When interstitial La in La3AlO6 (space group Cmc21) is calculated with r²SCAN with HSE06 band edges, the trap level E_t − E_v (3+/2+) is 4.18 eV, the trap depth E_c − E_t (3+/2+) is 1.62 eV, the trap level E_t − E_v (2+/+) is 4.58 eV, the trap depth E_c − E_t (2+/+) is 1.22 eV, the trap level E_t − E_v (+/0) is 4.77 eV and the donor ionization energy (+/0) is 1.03 eV.
When Ag₃NiCl₈ (space group #12) is calculated with r²SCAN+U+rVV10, the enthalpy of formation is -0.61 eV atom⁻¹.
When the complex formed by Si on the Al site and an As vacancy (SiAl–VAs) in AlAs is calculated with HSE06 (remark: Si_Al–v_As can rearrange into a lower defect; shallow levels aren't counted), the maximum stable charge is 2 e and the most negative thermodynamically stable charge state is -1 e.
When the (110) face of high-temperature La₂WO₆ (terminated by O over 2 O, half a layer of W, La₂O, 2 O, O and LaO₂) is calculated with r2SCAN, the calculated E_g,surf is 2.88 eV.
We ran r2SCAN on GdAlO₃ perovskite and found that its average volume per atom is 10.4 A^3/atom. When GdAlO3 (Pnma) is measured, the volume is 10.38 Å³/atom (295 K, diffraction).
We ran r2SCAN on the (001) face of CaPb₂UO₆ (space group #14) (terminated by PbO over O, from the bulk band edges) and found that its valence band maximum below the vacuum level is 5.58 eV.
We ran HSE06 on the (100) face of alpha-BaZn₂As₂ (terminated by half a layer of Ba over As, Zn, Zn, As, As, Zn, Zn, As, 2 Ba and As, from the bulk band edges) and found that its conduction band minimum below the vacuum level is 1.96 eV.
We ran r²SCAN with HSE06 band edges on a La-on-Zn antisite (LaZn) in ZrCuSiAs-type LaZnAsO and found that its trap level E_t − E_v (+/0) is 1.30 eV and its donor ionization energy (+/0) is 0.01 eV.
When interstitial Sn in MgSn2O3 (space group Pnma) (in the growth that favours it most) is calculated with r²SCAN with HSE06 band edges (remark: further charges may be stable), the midgap formation energy is 4.34 eV.
We ran r2SCAN on the (001) face of Sc₃IrO (space group #63) (terminated by half a layer of O over Sc) and found that its E_vac − E_F is 3.20 eV.
When N on the O site (N_O) in Mg₂V₂O₇ (space group #2) (2i site at (0.29, 0.58, 0.04), under the growth conditions most favorable for the defect) is calculated with r²SCAN with HSE06 band edges (remark: further charges may be stable), the midgap formation energy is 3.97 eV.
We ran r2SCAN on a dilute Cr solute in Hf2C (space group Fd-3m) (remark: it replaces Hf; with a chemical potential of 0.0 eV for the replaced atom) and found that its ΔH_sol (elemental solute reference) is 2.00 eV.